According to DFT-r2SCAN, orthorhombic Mg3PbSeTe3 [Pmm2, no. 25] has a heat of formation of -0.9 eV atom⁻¹. At the DFT-HSE06 level, monoclinic Ni2PtRh2Fe3 [Cm, no. 8] (remark: doubtful: it includes the strain energy of another functional's geometry) shows a heat of formation of -0.3 eV atom⁻¹. According to DFT-PBEsol, tetragonal Rh4ZrY3 [P4/mmm, no. 123] has a heat of formation of -0.8 eV atom⁻¹. According to SOGGA11, tetragonal Ba4Si3O10 [I4/mmm, no. 139] (remark: doubtful: it includes the strain energy of another functional's geometry) has a heat of formation of -2.1 eV atom⁻¹. According to r2SCAN+rVV10, rhombohedral Ga4NiCo2Y [R-3m, no. 166] has a heat of formation of -0.4 eV atom⁻¹. According to SOGGA, Mn3Fe2Co3 [Pmm2] (remark: doubtful: it includes the strain energy of another functional's geometry) has a heat of formation of 0.0 eV atom⁻¹. According to WC, tetragonal Sn4SSe2Te [P4/mmm, no. 123] (remark: doubtful: it includes the strain energy of another functional's geometry) has a heat of formation of -0.4 eV atom⁻¹. At the r2SCAN+SOC level, rhombohedral Al3Rh4Sc [R-3m, no. 166] shows a heat of formation of -1.2 eV atom⁻¹. At the PET-OMat-S (machine-learned potential) level, orthorhombic In2SSe2 [Immm, no. 71] shows a heat of formation of -0.4 eV atom⁻¹. According to DFT (LDA), tetragonal In4AuPd [P4/mmm, no. 123] (remark: doubtful: it includes the strain energy of another functional's geometry) has a heat of formation of -0.3 eV atom⁻¹. According to DFT-HSE06, tetragonal CuIrNb2Ti2 [P4/mmm, no. 123] has a heat of formation of -0.3 eV atom⁻¹. According to DFT-r2SCAN, monoclinic AlCo3WTi2Ge2 [Pm, no. 6] (remark: doubtful) has a heat of formation of -0.3 eV atom⁻¹. At the r2SCAN+D3(BJ) level, orthorhombic NbW3S6Te2 [Imm2, no. 44] shows a heat of formation of -0.8 eV atom⁻¹. According to N12, tetragonal RuMn4Hf5 [P4/mmm, no. 123] has a heat of formation of -0.4 eV atom⁻¹. According to DFT-HSE06, tetragonal Pb5CoGd [P4/mmm, no. 123] (remark: doubtful: it includes the strain energy of another functional's geometry) has a heat of formation of -0.1 eV atom⁻¹. According to optB88-vdW, orthorhombic NiAg2GeSe4 [Pmn2_1, no. 31] (remark: doubtful: it includes the strain energy of another functional's geometry) has a heat of formation of -0.1 eV atom⁻¹. According to DFT-PBEsol, orthorhombic AlIn3P2Sb2 [Amm2, no. 38] has a heat of formation of -0.1 eV atom⁻¹. At the DFT-r2SCAN level, trigonal GaPbPt4Y2 [P-3m1, no. 164] shows a heat of formation of -1.0 eV atom⁻¹. At the PET-OMat-S (machine-learned potential) level, monoclinic In2MgSiTeSe3 [Cm, no. 8] shows a heat of formation of -0.5 eV atom⁻¹. According to PET-MAD-S 1.6 (machine-learned potential), SnCd5S2Se4 [C2/m] has a heat of formation of -0.6 eV atom⁻¹. At the DFT-HSE06 level, LaSb [P4/mmm] (remark: doubtful: it includes the strain energy of another functional's geometry) shows a heat of formation of -1.2 eV atom⁻¹. Experimentally, LaSb (Fm-3m) has a formation enthalpy of -261.1 kJ/mol (300 K, direct-reaction isoperibol calorimetry). At the DFT-r2SCAN level, tetragonal Co4Sc5Si [P4/mmm, no. 123] shows a heat of formation of -0.4 eV atom⁻¹. According to vdW-DF2, tetragonal Zn2Cd2MgO5 [I-4m2, no. 119] (remark: doubtful: it includes the strain energy of another functional's geometry) has a heat of formation of -1.8 eV atom⁻¹. According to DFT-PBEsol, triclinic Cu3P2O8 [P-1, no. 2] (remark: not the ground state) has a heat of formation of -1.5 eV atom⁻¹. In experiments on it, the formation enthalpy is -2231.4 kJ/mol (298 K). At the DFT (LDA) level, UCoSn5 [P4/mmm] shows a heat of formation of -0.1 eV atom⁻¹. At the SevenNet-0 (machine-learned potential) level, tetragonal Ni3Ti5 [P4/mmm, no. 123] shows a heat of formation of -0.4 eV atom⁻¹. According to DFT-PBEsol, rhombohedral Hg2Cd5Te7 [R3m, no. 160] has a heat of formation of -0.3 eV atom⁻¹. According to DFT (LDA), tetragonal TaZrHfO6 [I4mm, no. 107] (remark: doubtful: it includes the strain energy of another functional's geometry) has a heat of formation of -3.5 eV atom⁻¹. At the PET-OMat-S (machine-learned potential) level, trigonal BiAlKH [P3m1, no. 156] shows a heat of formation of -0.2 eV atom⁻¹. According to DFT (LDA), tetragonal WK2Cl4I2 [I4/mmm, no. 139] has a heat of formation of -1.3 eV atom⁻¹. According to PET-OMAD-S (machine-learned potential), triclinic Si4CSn2Ge [P1, no. 1] (remark: doubtful: it relaxed to a cell whose proportions differ from the given one's by over 8%) has a heat of formation of 0.3 eV atom⁻¹. According to DFT-HSE06, TaRuPt4 [F-43m] has a heat of formation of -0.1 eV atom⁻¹.